Simulation summary

CaCu2Sn2 (No. 12), -0.5% uniaxial deformation along [001] | LDA | mean atomic volume 20 Å3/atom
Ba2Au (C2/m) | PET-MAD-S 1.6 (machine-learned potential) | highest Γ-point phonon frequency of the simulation cell 102.4 cm-1
YNiB2 (Amm2), +0.75% uniaxial strain along [100] | r²SCAN | mean density of states in a window of roughly ±0.2 eV centred on EF 0.562 states/eV per atom | average band velocity magnitude at EF 2.841 10⁵ m/s | strain energy Es 0.450 meV atom⁻¹ | tension-positive uniaxial stress 1.264 GPa
C4N6 (No. 64) | r2SCAN+D3(BJ) | lowest optical phonon frequency at Γ (imaginary shown as negative) 66.10 cm-1
CaCuSe3Y (No. 63) | r²SCAN | lowest optical phonon frequency at Γ (imaginary shown as negative) 54.92 cm-1
cubic perovskite FeO3Sr, +3% uniaxial deformation along [001] | r²SCAN (remark: without LO-TO splitting) | highest-frequency Γ mode without LO–TO splitting 543 cm-1; vs lab value: unstrained FeO3Sr (cubic perovskite, Pm-3m): highest zone-centre phonon 559 cm⁻¹ (300 K, far-infrared ellipsometry)
Rh3Sn (No. 194) | WC | E_form -0.3 eV/atom
NaLuO2 (P63/mmc) | WC | calculated lowest direct band-gap energy E_dir 3.419 eV